Simulation summary

Tb2FeSi2 (C2/m), compare: elements by DFT (LDA) (remark: 4f levels left out) -> volume in LDA 17.92 Å³ per atom, formation energy in LDA -0.754 eV per atom [experiment: volume 19.24 Å³/atom (diffraction)]
tantalum monosulfide (TaS) (P-6m2), compare: mixture by DFT (LDA) -> volume in LDA 14.73 Å³ per atom, formation energy in LDA -0.924 eV per atom
LaCeO2 (P-6m2), compare: mixture by DFT (LDA) -> volume in LDA 18.31 Å³ per atom, formation energy in LDA -2.959 eV per atom, largest moment on an atom in LDA 0.66 μB
Sr16Hf15TeO48 (P1), compare: mixture by DFT (LDA) -> volume in LDA 13.17 Å³ per atom, formation energy in LDA -3.605 eV per atom
BaNiGeO (P4/nmm), compare: mixture by DFT (LDA) -> volume in LDA 16.84 Å³ per atom, formation energy in LDA -1.549 eV per atom, largest moment on an atom in LDA 0.00 μB
Ta3WSe8 (Cm), compare: mixture by DFT (LDA) -> volume in LDA 20.28 Å³ per atom, formation energy in LDA -0.781 eV per atom, largest moment on an atom in LDA 0.00 μB
K4Zr3Se6 (R-3m), compare: mixture by DFT (LDA) -> volume in LDA 25.72 Å³ per atom, formation energy in LDA -1.305 eV per atom
AlB2 (P6/mmm), compare: mixture by DFT (LDA) -> volume in LDA 8.25 Å³ per atom, formation energy in LDA -0.075 eV per atom [experiment: formation enthalpy -16 kcal/mol (298 K)]